MgHg3S2Te2 [No. 6], (001)-plane biaxial strain: +0.8% / GGA-PBEsol (remark: without LO-TO splitting) / highest zone-center phonon frequency 342 cm-1
ZrTi3C2S2 [No. 156] / SevenNet-0 (machine-learned potential) (remark: without LO-TO splitting) / highest zone-center phonon frequency 460 cm-1
LaZn3Al [No. 107] / HSE (remark: without LO-TO splitting) / highest zone-center phonon frequency 293 cm-1
SrZrBi2O8 [C2/m] / r²SCAN (remark: without LO-TO splitting) / highest zone-center phonon frequency 713 cm-1
CdHg2Zn3Te6 [P3m1] / Stillinger-Weber (force field) (remark: without LO-TO splitting) / highest zone-center phonon frequency 270 cm-1
Rh2Cu3Al3 [No. 189] / GGA-PBEsol (remark: without LO-TO splitting) / highest zone-center phonon frequency 391 cm-1
W2Pt [No. 140] / r²SCAN (remark: without LO-TO splitting) / highest zone-center phonon frequency 279 cm-1
SrZn4S5 [C2/m] / r²SCAN (remark: without LO-TO splitting) / highest zone-center phonon frequency 347 cm-1
MnHfN2 [No. 156], at the lattice parameters of ZnHfN2 / GGA-PBEsol (remark: without LO-TO splitting) / highest zone-center phonon frequency 584 cm-1
La2Cu [No. 164] / HSE (remark: without LO-TO splitting) / highest zone-center phonon frequency 127 cm-1
Mn2CoZn [No. 99], at 5 GPa / PET-OMat-S (machine-learned potential) (remark: without LO-TO splitting) / highest zone-center phonon frequency 270 cm-1
wurtzite SiC, (11-20)-plane biaxial strain: +1.6% / r²SCAN (remark: without LO-TO splitting) / highest zone-center phonon frequency 814 cm-1; vs observed: unstrained SiC (3-layer polytype, F-43m): highest zone-centre phonon 795 cm⁻¹ (Raman)